Simulation summary

Cr$_6$Li$_2$NaO$_{12}$ (space group No. 147)
functional: PBE+U
volume: 10.0 Å³ per atom

rutile-type CoF$_2$, -1.6% (001) biaxial strain
functional: PBEsol
volume: 11.1 Å³ per atom
expt.: unstrained CoF2 (P42/mnm): volume = 11.68 Å³/atom (diffraction)

BiLiO$_2$ (space group No. 166)
functional: SevenNet-0 (machine-learned potential)
volume: 13.7 Å³ per atom
expt.: BiLiO2 (Ibam): volume = 14.51 Å³/atom (diffraction)

Hf$_3$NbO$_8$ (space group No. 38)
functional: PBEsol
volume: 10.7 Å³ per atom

InTiF4 (space group P-43m)
functional: PBEsol
volume: 22.0 Å³ per atom

ordered Ta$_{0.5}$Nb$_{0.5}$C (space group No. 187)
functional: r²SCAN
volume: 13.1 Å³ per atom

Ag$_2$Al$_3$Cu$_3$ (space group No. 12), under 2 GPa pressure
functional: r²SCAN
volume: 14.0 Å³ per atom

Gd12Fe2In3 (space group I4/mmm)
functional: PBE+U
volume: 28.6 Å³ per atom

CoNi$_2$Si$_6$ (space group No. 71), -0.8% (001) biaxial strain
functional: GFN1-xTB (tight binding)
volume: 14.3 Å³ per atom

PbTiO2S (space group P4mm)
functional: PBE
volume: 17.2 Å³ per atom

Cd$_2$Zr (space group No. 139), -1.5% (001) biaxial strain
functional: PET-OMAD-S (machine-learned potential)
volume: 20.1 Å³ per atom

HfCoGa5 (space group P4/mmm)
functional: PBE
volume: 16.2 Å³ per atom

KMnV2O7 (space group P2/c)
functional: PBE+U
volume: 12.9 Å³ per atom

AlSn (space group No. 156)
functional: PBEsol
volume: 21.9 Å³ per atom

Ag$_3$AuCl$_4$ (space group No. 215)
functional: optB88-vdW
volume: 27.5 Å³ per atom

Co$_2$NiSi$_6$ (space group No. 71), under 20 GPa pressure
functional: PBE
volume: 11.8 Å³ per atom